{"formula": "BiBPAs", "sg": "R3m", "xc": "PBE+D3", "remark": "doubtful", "mean magnitude of the group velocity on the Fermi surface [10⁵ m/s]": 5.945}
{"formula": "CsRbZrCl6", "sg": "F-43m, no. 216", "case": "-0.8% uniaxial strain parallel to [110]", "xc": "DFT (PBE)", "theoretical density [g cm⁻³]": 2.920, "average nearest-neighbor distance [angstrom]": 2.759, "d_min(Cs–first shell) [angstrom]": 3.723, "longest center-to-vertex distance in the Cs coordination polyhedron [angstrom]": 3.758, "average strain perpendicular to the loading direction [%]": 0.230}
{"formula": "gray As", "case": "-1.2% uniaxial strain parallel to [1-100]", "xc": "PBE+D3(BJ)", "remark": "without LO-TO splitting", "highest optical phonon frequency at Γ [cm-1]": 241, "experimental value": "As (R-3m): highest zone-centre phonon = 256 cm⁻¹ (at room temperature, by Raman spectroscopy, on a single crystal)"}
{"formula": "Mn2Fe2N", "sg": "Pmma, no. 51", "xc": "DFT (PBEsol)", "remark": "doubtful", "electronic density of states near the Fermi level (within about 0.2 eV) [states/eV per atom]": 1.002, "spin polarisation of the electronic states near the Fermi level [%]": 19.88, "highest spin moment of any atom [μB]": 2.612}
{"formula": "TaNbO4", "sg": "Cmmm, no. 65", "case": "at 12 GPa", "xc": "DFT-LDA", "electronic density of states near the Fermi level (within about 0.2 eV) [states/eV per atom]": 0.450}
{"formula": "Mg5S4Se", "sg": "R3m, no. 160", "xc": "DFT (PBE)", "remark": "doubtful: it includes the strain energy of another functional's geometry", "E_f [eV/atom]": -1.31}
{"formula": "HfZrW4", "sg": "F-43m", "case": "+4.5% biaxial strain in the (001) plane, other dimensions held", "xc": "DFT-LDA", "electronic density of states near the Fermi level (within about 0.2 eV) [states/eV per atom]": 0.474}
{"formula": "ZrTiPtSe6", "sg": "R3, no. 146", "xc": "DFT (PBE)", "remark": "doubtful: the gap is so narrow that the bands may be inverted", "electron effective mass [m_e]": 1.01}